Formula; Symmetry; System; Method; Remark; Result; expt.
In₂Al₃AsSb₄ (112̄0) surface; No. 160; thickness t = 8.9 Å; DFT (PBE); -; "mean NN distance 2.668 Å; film thickness (nucleus to nucleus) 7.773 Å; shortest interatomic distance 2.492 Å"; -
PdSn₄ (001) surface; No. 68; thickness t = 9.8 Å; DFT (PBE); -; "mean NN distance 2.726 Å; film thickness (nucleus to nucleus) 8.430 Å; shortest interatomic distance 2.683 Å"; -
K₂MgMnF₆ (110) surface; No. 12; thickness t = 12.4 Å; HSE03; -; calculated energy band gap 4.33 eV; -
Sn₂AsBr; No. 31; two-dimensional structure, 1 ML; HSE06 hybrid DFT; -; ionisation energy 5.43 eV; -
Ge7S2SeTe4; Cm; neutral Ge vacancy (site 6 of 7), 42-atom cell; DFT (PBE); -; "mean outward displacement of first-shell atoms from the defect site 0.080 Å; displacement d_max of the most displaced host atom 0.413 Å"; -
TaNbCN; No. 174; -; PET-OMat-S (machine-learned potential); -; K0 279 GPa; -
CsCl-type cerium monotelluride (110) surface; -; thickness t = 5.3 Å; MACE-MPA-0 (machine-learned potential); -; surface energy γ 0.53 J m-2; -
Cu4I3Br; P-43m; -; PET-MAD-S 1.6 (machine-learned potential); -; "transverse elastic wave velocity in the polycrystal 1.586 km/s; Debye temperature ΘD from the average sound velocity 179.3 K"; -
rock-salt lithium bromide (001) surface; -; thickness t = 8.3 Å; r2SCAN meta-GGA; -; E_vac − E_CBM 1.22 eV; -
nickel(II) oxide; No. 166; Cu dopant on a Ni site (Cu_Ni), site fraction 1/14; DFT (PBEsol); -; "net spin magnetisation per cell 1 μB; maximum site-projected spin moment 1.258 μB"; -
Th; Fm-3m; -; r2SCAN+SOC; -; D(E) averaged from about 0.4 eV below to about 0.4 eV above EF 1.199 states/eV per atom; -
SnGeSi₄; No. 2; -; DFT (PBE); doubtful; conduction-band effective mass 0.27 mₑ; -
α-GeSe; Pnma; sheet, 1 layer; HSE06@PBE; -; calculated energy band gap 1.61 eV; GeSe (Pnma): band gap = 1.26 eV (nanostructure, 4 layers, diffuse reflectance)
La₄Pt₄Bi₃Sb; No. 215; -; MACE-MPA-0+D3(BJ) (machine-learned potential); -; ΔEf -1.05 eV/atom; -
TiWSi4; F222; -; optB86b-vdW; -; D(E) averaged from about 0.4 eV below to about 0.4 eV above EF 0.350 states/eV per atom; -
lutetium niobate; No. 13; neutral vacancy on the Nb sublattice (V_Nb), 24-atom supercell; r2SCAN meta-GGA; doubtful; maximum site-projected spin moment 0.945 μB; -
InGaAsSb; P3m1; (11-20) surface, 8.6 Å film; B3LYP; -; ionisation energy 5.34 eV; -
ordered ZnS₀.₅Se₀.₅; No. 156; -; HSE06@PBE; -; calculated Eg (direct) 2.643 eV; -
nickel diarsenide; No. 225; -; DFT (PBEsol); -; ΔEf -0.17 eV/atom; -
ScInO₃; No. 148; -; DFT-LDA; -; K0 191 GPa; -
Hg₃Zn₃Te₂SSe₃; No. 157; -; PET-OMAD-S+D3(BJ) (machine-learned potential); -; K0 56 GPa; -
WMoC (001) surface; No. 14; thickness t = 6.1 Å; DFT (PBE); -; calculated energy band gap 0.00 eV; -
PdNi₇Ge₄Si₄; No. 6; neutral Pd-on-Ge antisite (Pd_Ge) (next to 6 Ni and 2 Si), 32-atom supercell; DFT (PBEsol); -; D(E) averaged from about 0.4 eV below to about 0.4 eV above EF 0.332 states/eV per atom; -
Re₂Ni₄GaAl (100) surface; No. 12; thickness t = 7.1 Å; r2SCAN meta-GGA; doubtful: it includes the strain energy of another functional's geometry; surface energy γ 2.40 J m-2; -